Calculated properties

compound & symmetry & case & experiment & theory & remark & result \\
\hline
CuHgSI & Pna2₁ & (010) surface, 12.5 Å thick film & - & PBEsol & - & electron affinity 4.31 eV \\
stannite Cu₂CdSnSe₄ & I4̄2m & Ti incorporated on the Cu sublattice, substitution level 1/10 & - & PBEsol+DMFT & - & largest lasting moment of a d shell in the paramagnet 1.848 μB; largest instantaneous moment of a d shell 2.143 μB \\
Co₄PtAl₅ & P4/mmm & (110) surface, 7.9 Å thick film & - & PBEsol & - & net moment 0.13 μB/atom \\
ZrS₃ & P2₁/m & Ga incorporated on the Zr sublattice, substitution level 1/8 & - & PBEsol & - & net spin moment of the cell 1 μB; largest spin moment on one atom 0.228 μB \\
YPdAs & - & (100)-cut slab, approximately 14 Å thick, indexed in the ordered unit cell, with Tb on the outermost Y sites & - & PBEsol & - & work function 2.36 eV \\
ZrRhAl₅ & P4/mmm & neutral Rh on the Zr site, 28 atoms per supercell & - & LDA & - & density of states within about 0.4 eV of the Fermi level 0.313 states/eV per atom \\
Ca₃InNSb₂ & Immm & neutral vacancy on the In sublattice, 35 atoms per supercell & - & HISS & - & density of states within about 0.4 eV of the Fermi level 0.450 states/eV per atom \\
LuTeH & P6̄m2 & (112̄0) surface, 5.8 Å thick film & - & HISS & - & calculated smallest direct gap 1.919 eV \\
MgSc₂In & Cmcm & neutral Sc on the In site, 32-atom supercell, elemental reference states & - & PET-OMat-S (machine-learned potential) & - & defect formation energy 1.70 eV \\
D03 Cu₃Al & - & Zn incorporated on the Cu sublattice (next to 8 Cu), x_Zn = 4.17% & - & optPBE-vdW & - & density of states within about 0.4 eV of the Fermi level 0.277 states/eV per atom \\
HgZn₂S₃ & P3m1 & (112̄0) surface, 3.9 Å thick film & - & HSE06 & - & electron affinity 3.48 eV \\
modified-fluorite RuO₂ & - & Se incorporated on the O sublattice, substitution level 1/32 & - & PBEsol & - & substitution energy 3.90 eV \\
PtAg₂ & P3̄m1 & (101̄1) surface, 6.9 Å thick film & - & r²SCAN & - & surface energy 1.49 J/m2 \\
pyrochlore Lu₂Sn₂O₇ & - & - & - & HSE03 & - & calculated widest gap near the Fermi level 4.180 eV; calculated gap between filled and empty levels 4.180 eV \\
millerite (NiS) & R3m & (112̄0) surface, 4.7 Å thick film & - & r²SCAN & - & density of states within about 0.2 eV of the Fermi level 0.740 states/eV per atom \\
KLiMgO₂ & C2/m & - & - & HSE06 & - & calculated widest gap near the Fermi level 5.088 eV; calculated gap between filled and empty levels 5.088 eV \\
K₂NaInP₂ & C2/c & neutral vacancy on the K sublattice, 24 atoms per supercell & - & HSEsol & - & calculated widest gap near the Fermi level 1.760 eV; calculated gap between filled and empty levels 0.000 eV \\
ferroelectric LiTaO₃ & - & Ga incorporated on the Li sublattice, substitution level 1/8 & undoped LiTaO3 (R3c): optical gap 4.64 eV (single crystal, optical absorption) & LAK & doubtful: the moment doesn't fit the electron count, so bands are partly filled on this k-mesh & calculated widest gap near the Fermi level 4.275 eV; calculated gap between filled and empty levels 0.000 eV \\
CsLiCu2Br4 & I222 & neutral Cs interstitial, 32-atom cell & - & PBEsol & - & calculated widest gap near the Fermi level 2.140 eV; calculated gap between filled and empty levels 0.000 eV \\
RhSbO4 & I41md & - & - & HSE06 & - & calculated band gap 1.98 eV \\
Pt₂S₃Se & C2/m & nanosheet, 1 monolayer & - & r²SCAN+D3(BJ) & - & cleavage energy 0.36 J/m2 \\
Ta6Nb5 & C2/m & - & - & r²SCAN+SOC & - & density of states within about 0.4 eV of the Fermi level 1.309 states/eV per atom \\
Sc₃AgIn₂ & P4/mmm & (110) surface, 4.7 Å thick film & - & PET-MAD-S 1.6 (machine-learned potential) & - & surface energy 1.16 J/m2 \\
Ti₂PdNi₂ & P4/mbm & (100) surface, 6.7 Å thick film & - & MACE-MPA-0 (machine-learned potential) & - & surface energy 2.04 J/m2 \\